First-principles data

Compound	Space group	Theory	Remark	Result	experiment
NdPt2	Fd-3m	optB86b-vdW	-	lattice parameter a 7.748 angstrom	a = 7.694 Å (C15 Cu2Mg type)
tetragonal Nb5Ge3	-	DFT (r2SCAN)	-	lattice parameter a 10.189 angstrom; length of lattice vector c 5.139 angstrom	a = 10.148, c = 5.152 Å (α, Mo5Si3 type)
orthorhombic LaInO3	Pnma	AM05	-	lattice parameter a 5.944 angstrom; unit cell dimension b 8.230 angstrom; length of lattice vector c 5.703 angstrom	a = 5.722 Å (orthorhombic perovskite, a, setting, on the paper's own axes)
Ba2YCu3O7	Pmmm	DFT (LDA)	-	lattice parameter a 3.750 angstrom; unit cell dimension b 3.815 angstrom; length of lattice vector c 11.336 angstrom	a = 3.813, b = 3.881, c = 11.633 Å (diffraction, on the paper's own axes)
Nd3Te4	I-43d	optB86b-vdW	-	lattice parameter a 9.474 angstrom	a = 9.43 Å (Th3P4 type)
Cr	Im-3m	optB88-vdW	-	lattice parameter a 2.856 angstrom	a = 2.88 Å
phenacite-type Li2WO4	-	revPBE+D3	-	lattice parameter a 14.369 angstrom; length of lattice vector c 9.599 angstrom	a = 14.361, c = 9.602 Å (phenakite type, single crystal, X-ray diffraction)
α-BeSO4	-	vdW-DF2	-	lattice parameter a 4.549 angstrom; length of lattice vector c 7.011 angstrom	a = 4.49, c = 6.9 Å (diffraction)
Ni3Sn4	C2/m	revPBE+D3	D3 may have made this false	lattice parameter a 12.096 angstrom; unit cell dimension b 4.028 angstrom; length of lattice vector c 5.197 angstrom; unit cell parameter beta 105.47 °	a = 12.214, b = 4.06, c = 5.219 Å (diffraction, on the paper's own axes)
klockmannite CuSe	-	HSE06+D3	-	lattice parameter a 3.956 angstrom; length of lattice vector c 17.023 angstrom	a = 3.939, c = 17.25 Å (powder, X-ray diffraction)
Li3NiCoMnO6	C2	LAK	-	lattice parameter a 5.006 angstrom; unit cell dimension b 8.672 angstrom; length of lattice vector c 5.043 angstrom; unit cell parameter beta 109.39 °	-
LiSrAl3N4	P-1	r2SCAN+rVV10	-	lattice parameter a 5.825 angstrom; unit cell dimension b 7.457 angstrom; length of lattice vector c 9.899 angstrom; angle between the b and c axes 83.59 °; unit cell parameter beta 76.82 °; unit cell angle ∠(a, b) 79.58 °	-